Simulation summary

* LiF (No. 225): DFT (PBE) volume per atom 8 Å3/atom; vs observed: volume = 8.17 Å³/atom (diffraction)
* TaAlO₄ (No. 115), under an applied pressure of 1.5 GPa: GLLB-SC theoretical bandgap energy 5.3 eV
* Pb2SnTiO6 (Pmm2): DFT (PBEsol) theoretical bandgap energy 2.2 eV
* Al₄NiRu (No. 166), +1% isotropic strain within the (101̄0) plane: DFT (PBEsol) c lattice constant 20.30 angstrom, calculated density 4.672 g/cm^3, mean distance to the closest neighbouring atom 2.466 angstrom, min. Ru–1NN distance 2.490 angstrom, longest Ru bond length in the first coordination shell 2.564 angstrom, strain perpendicular to the (101̄0) plane -1.055 %
* Ru₂BaSrO₆ (No. 123): MACE-MPA-0 (machine-learned potential) lowest zone-center optical phonon frequency (negative if imaginary) 71.68 cm-1
* AlInAsSb (No. 25): DFT (PBEsol) volume per atom 29 Å3/atom
* AlInCu₂O₄ (No. 164): DFT (PBE) volume per atom 12 Å3/atom
* RuTiHfN₃ (No. 156): RPBE heat of formation -1.0 eV/atom
* KScSn2O6 (Pmm2), -1.5% biaxial strain in the (010) plane: DFT (PBE) (remark: doubtful) directionally averaged hole effective mass (harmonic mean) 2.946 m_e
* CrN (No. 187), lattice fixed to that of MoN: DFT (PBEsol) (remark: without LO-TO splitting) highest optical phonon frequency at Γ 366 cm-1; vs observed: CrN (Fm-3m): highest zone-centre phonon = 403 cm⁻¹ (film, 300 K, far-infrared ellipsometry)
* MoW₂O₉ (No. 65), +2.4% [010] uniaxial strain: DFT (PBEsol) longest W bond length in the first coordination shell 1.932 angstrom, average Poisson strain -0.302 %
* InSc3O6 (R3), -1% biaxial strain in the (0001) plane: DFT (PBE) theoretical minimum vertical band gap 3.943 eV
* CrFeCuIn (P4mm), at 8 GPa: DFT (PBEsol) (remark: not the ground state) magnetic moment per atom 1.1 μ_B/atom
* TiPbO₂S (No. 25): DFT (PBEsol) electron effective mass m* 0.17 m_e
* ordered Ge₀.₂₅Si₀.₇₅ (No. 160), -1.5% isotropic strain within the (0001) plane: SevenNet-l3i5 (machine-learned potential) strain energy per atom 5.290 meV atom⁻¹, average in-plane stress (σxx + σyy)/2 (tensile > 0) -2.703 GPa
* AuCs₂SbCl₆ (No. 123): PBE+D3(BJ) (remark: doubtful) DOS(EF) 0.185 states/eV per atom
* TiSn₃S₄Se₄ (No. 156): PBE+D3(BJ) theoretical minimum vertical band gap 0.364 eV
* δ-Ni₂Al₃ (No. 164), +0.8% [0001] uniaxial strain: DFT (PBE) density of electronic states g(E) within roughly 0.2 eV on either side of the Fermi level 0.269 states/eV per atom, strain energy per atom 0.750 meV atom⁻¹, uniaxial normal stress (compression negative) 2.118 GPa
* TiO₂ (No. 62): DFT (PBEsol) lowest zone-center optical phonon frequency (negative if imaginary) 32.02 cm-1, direction-averaged optical dielectric constant 4.350, directionally averaged long-wavelength refractive index 2.086; vs observed: TiO2 (phase not stated): refractive index = 2.853 (single crystal, at 435.8 nm, 298 K); TiO2 (rutile, P42/mnm): electronic permittivity = 7
* WMo3N4 (P2/m), +1.2% biaxial strain in the (010) plane: r2SCAN meta-GGA longest Mo bond length in the first coordination shell 2.210 angstrom, strain perpendicular to the (010) plane -0.866 %
* ZnSiN₂ (No. 156), ε_biax = +1.5% in the (0001) plane, all other strains zero: vdW-DF-cx strain energy per atom 5.801 meV atom⁻¹, average in-plane stress (σxx + σyy)/2 (tensile > 0) 5.768 GPa
* TaPbSe2 (P-6m2), at 2 GPa: DFT (PBEsol) lattice parameter a 3.390 angstrom, c lattice constant 9.284 angstrom, calculated density 9.814 g/cm^3, mean distance to the closest neighbouring atom 2.671 angstrom, min. Pb–1NN distance 2.977 angstrom, longest Pb bond length in the first coordination shell 2.977 angstrom; vs observed: TaPbSe2 (P-6m2) at ambient pressure: a = 3.44, c = 9.35 Å (diffraction)
* HgCl (I4/mmm): GW (G0W0@PBE) theoretical bandgap energy 3.7 eV; vs observed: band gap = 3.5 eV
* MnZnSb2O7 (C2), +0.8% uniaxial strain along [010]: r2SCAN meta-GGA volume per atom 14 Å3/atom